First-principles data

crystal  symmetry  case  theory  remark  result  expt.
CsCl-type PdMn  -  -  WC  not the ground state  magnetic moment per atom 2.22 μB per atom  -
anatase-type tin dioxide  I4_1/amd  +2.4% isotropic strain within the (001) plane  r2SCAN meta-GGA  -  electron effective mass 0.25 m_e  unstrained SnO2 (P42/mnm): electron mass = 0.3 m_e (density-of-states)
theta-tantalum nitride  -  -  PBE+SOC  -  mean density of states in a window of roughly ±0.2 eV centred on EF 0.022 states/eV per atom  -
double perovskite Ba2CaTeO6  -  -  DFT (PBEsol)  -  D_calc 6.039 g cm⁻³; mean nearest-neighbour (NN) spacing 2.178 Å; unit-cell parameter a 8.397 Å; mean Ca-site bond distance (CN = 6) 2.259 Å  density = 6.04 g/cm³ (perovskite-type, X-ray density), a = 8.354 Å (cubic double perovskite (elpasolite type), single crystal, 293 K, single-crystal X-ray diffraction)